Calculated properties

Crystal, Symmetry, Theory, Remark, Result, lab value
InGaPSb, "P3m1, trigonal", PBE, -, theoretical density 4.973 g cm⁻³; avg. NN distance r_NN 2.518 Å; lattice constant a 4.290 Å; unit cell dimension c 7.065 Å; average Ga-site bond length (4 nearest neighbors) 2.593 Å, -
RuFe2Pt, "P4/mmm, tetragonal", PBE, not the ground state, theoretical density 12.35 g cm⁻³; avg. NN distance r_NN 2.593 Å; lattice constant a 3.036 Å; unit cell dimension c 5.947 Å; average Pt-site bond length (14 nearest neighbors) 2.807 Å, -
LiPd4HgAl2, "R-3m, rhombohedral", PBEsol, -, theoretical density 9.767 g cm⁻³; avg. NN distance r_NN 2.564 Å; lattice constant a 4.255 Å; unit cell dimension c 22.36 Å; average Hg-site bond length (14 nearest neighbors) 2.949 Å, -
TiCoAl2, "Fm-3m, cubic", PBE, -, theoretical density 4.795 g cm⁻³; avg. NN distance r_NN 2.625 Å; lattice constant a 6.061 Å; average Co-site bond length (8 nearest neighbors) 2.625 Å, -
Re2CoGa, "Fm-3m, cubic", PBEsol, -, theoretical density 15.83 g cm⁻³; avg. NN distance r_NN 2.575 Å; lattice constant a 5.946 Å; average Re-site bond length (8 nearest neighbors) 2.575 Å, -
HfW2Mo3C6, "P3m1, trigonal", r2SCAN, -, theoretical density 11.66 g cm⁻³; avg. NN distance r_NN 2.196 Å; lattice constant a 2.952 Å; unit cell dimension c 17.10 Å; average Hf-site bond length (6 nearest neighbors) 2.322 Å, -
wurtzite cadmium sulfide, "P63mc, hexagonal", PBE+D3(BJ), -, theoretical density 4.760 g cm⁻³; avg. NN distance r_NN 2.538 Å; lattice constant a 4.149 Å; unit cell dimension c 6.760 Å; shortest interatomic distance involving Cd 2.538 Å, "density 4.82 g/cm³ (hexagonal, 298 K), a = 4.135, c = 6.712 Å (298 K, powder X-ray diffraction)"
ZrS3 (zirconium trisulfide), "P21/m, monoclinic", r2SCAN+D3(BJ), -, theoretical density 3.745 g cm⁻³; avg. NN distance r_NN 2.332 Å; lattice constant a 5.134 Å; lattice parameter b 3.633 Å; angle β between the conventional lattice vectors a and c 97.25 degrees; average Zr-site bond length (8 nearest neighbors) 2.636 Å, "density 3.82 g/cm³, a = 5.134, b = 3.636, c = 9.003 Å (powder XRD, on the paper's own axes)"